Within PBE+D3, the (110) surface of zinc-blende GaSb (F-43m) (8.8 Å film) is found to have an ionisation energy of 4.56 eV. Experimentally, it has an ionisation energy of 4.91 eV ((110) face).

A sheet of SnSb2Te4 was studied in RPBE, where its ionisation energy equals 4.67 eV.

Within HSE, a sheet of InTaS2Se2 (Pm) (2 layers) (remark: doubtful) is found to have an ionisation energy of 6.02 eV.

A (110) slab of tin platinum telluride (SnPtTe₄) (~11 Å slab cut parallel to {100} of the cubic parent structure, with Hf occupying the outermost Pt sites) was studied in HSE, where its ionisation energy equals 5.18 eV.

An atomically thin sheet of orthorhombic As (3L) was studied in LDA, where its ionisation energy equals 4.58 eV.

Within GGA-PBE, the (100) surface of tetragonal HfO₂ (3.5 Å slab) is found to have an ionisation energy of 6.25 eV.

A (110) film of ZnSe (about 10 Å thick) was studied in HSE06@PBE, where its ionisation energy equals 6.33 eV.

Within GGA-PBE, the (110) surface of orthorhombic tridymite (SiO₂) (#20) (4.4 Å slab) is found to have an ionisation energy of 8.33 eV. Measurements on SiO2 (amorphous) find an ionisation energy of 9.4 eV.

Within GGA-PBE, the (010) surface of monoclinic CdZn₂SSe₂ (#8) (8.1 Å slab) is found to have an ionisation energy of 5.80 eV.

The (010) surface of monoclinic tantalum vanadium oxide (TaVO₅) (#11) (9.3 Å slab) was studied in r²SCAN+rVV10, where its ionisation energy equals 6.65 eV.

The (010) surface of orthorhombic strontium phosphide (Sr₃P₄) (#43) (4.3 Å slab) was studied in r²SCAN, where its ionisation energy equals 3.29 eV.

Within GGA-PBEsol, the (0001) surface of rhombohedral cobalt aluminum oxide (CoAlO₃) (#148) (12.9 Å slab) is found to have an ionisation energy of 5.86 eV.

Within rSCAN, a sheet of Sb2Se3 (Pnma) (2 layers) is found to have an ionisation energy of 5.18 eV. Measurements on Sb2Se3 (orthorhombic, Pbnm setting, Pnma) find an ionisation energy of 5.13 eV ((100) face, XPS valence band edge and secondary electron cut-off).

The (101̄0) surface of wurtzite CdTe (7.9 Å slab) was studied in HSE03, where its ionisation energy equals 5.61 eV. When CdTe (phase not stated) is measured, the ionisation energy is 5.78 eV (photothreshold).

Within PBE+D3(BJ), the (100) surface of Ga2AlAs2Sb (I-4m2) (8.4 Å film) is found to have an ionisation energy of 4.77 eV.

An atomically thin sheet of orthorhombic SnGeSe₂ (#26) (3L) was studied in rev-vdW-DF2 (remark: doubtful), where its ionisation energy equals 3.96 eV.